DFT results

A (001) slab of AuGa intermetallic (around 13 angstroms thick, outermost gallium swapped out for zinc) was studied in DFT-PBE, where its work function equals 4.22 eV.
A freestanding sheet of V2CO2 (I-4m2) (2L) was studied in PBE+D3(BJ), where its work function equals 5.32 eV.
The (110) facet of niobium phosphide (NbP) (I41md) (film 7.1 angstroms in thickness) was studied in DFT (r2SCAN), where its work function equals 3.89 eV.
The (11-20) surface of CoCuSn2 (P-3m1) (6.0 Å film) was studied in DFT-PBEsol, where its work function equals 4.45 eV.
Within DFT (r2SCAN), the (001) facet of ruthenium nickel silicide (RuNi2Si6) (Immm) (film 5.8 angstroms in thickness) is found to have a work function of 5.09 eV.
The (001) facet of cobalt boride (CoB) (Pnma) (film 7.8 angstroms in thickness) was studied in revPBE, where its work function equals 4.71 eV.
Within DFT-PBEsol, the (001) surface of MoNi (P4/nmm) (10.9 Å film) is found to have a work function of 4.31 eV.
Within BLYP, the (100) facet of zirconium platinum silicide (ZrPtSi2) (Pmn21) (film 4.1 angstroms in thickness) is found to have a work function of 4.14 eV.
Within DFT-PBEsol, the (10-10) facet of L11 NiCu (film 4.3 angstroms in thickness) is found to have a work function of 4.87 eV.
A (001) slab of TaW2 intermetallic (approximately 14 Å thick, {110} in cubic notation, with rhenium replacing the outermost tungsten) was studied in AM05, where its work function equals 4.27 eV.
In experiments on TaS2 (P63/mmc), the work function is 5.6 eV. Within PBE+rVV10L, a freestanding sheet of 3R-TaS2 (2L) is found to have a work function of 5.97 eV.
The (110) facet of CoCuAl intermetallic (F-43m) (film 9.7 angstroms in thickness) was studied in DFT-PBE, where its work function equals 4.08 eV.
Within DFT-PBEsol, Si_Ga in a sheet of gallium selenide (GaSe) (on 1 of 18 sublattice sites) (remark: doubtful) is found to have a work function of 3.83 eV.
Within DFT-PBE, the (100) facet of Cu3Al4 intermetallic (C2/m) (film 4.3 angstroms in thickness) is found to have a work function of 4.31 eV.
The (001) facet of iron titanium sulfide (FeTi2S4) (C2/m) (film 15.2 angstroms in thickness) was studied in DFT-PBEsol (remark: doubtful), where its work function equals 5.04 eV.
The (110) surface of RuFe2Pd (P4/mmm) (8.4 Å film) was studied in DFT-PBEsol (remark: not the ground state), where its work function equals 4.84 eV.
The (100) surface of KIn4 (I4/mmm) (7.4 Å film) was studied in DFT (LDA), where its work function equals 3.74 eV.
The (10-11) facet of barium nitride (Ba2N) (R-3m) (film 13.4 angstroms in thickness) was studied in AM05, where its work function equals 0.18 eV.
The (110) surface of ScVSi4 (F222) (6.2 Å film) was studied in DFT-PBE, where its work function equals 3.97 eV.
Experimentally, Fe2B (I4/mcm) has a work function of 3.3 eV. The (101) surface of tetragonal Fe2B (I4/mcm) (8.0 Å film) was studied in DFT-PBE, where its work function equals 3.94 eV.
Within DFT-PBEsol, the (010) facet of W3Ge2Si4 (Fmm2) (film 20.6 angstroms in thickness) is found to have a work function of 4.39 eV.
Within DFT-PBEsol, the (001) facet of TaNb2 intermetallic (Fmmm) (film 21.1 angstroms in thickness) is found to have a work function of 4.63 eV.
The (0001) facet of molybdenum indium telluride (Mo3InTe3) (P63/m) (film 4.6 angstroms in thickness) was studied in DFT (r2SCAN), where its work function equals 4.71 eV.
Experimentally, NbN (phase not stated) has a work function of 3.92 eV. The (11-20) facet of WC-type NbN (film 5.8 angstroms in thickness) was studied in PW91, where its work function equals 3.62 eV.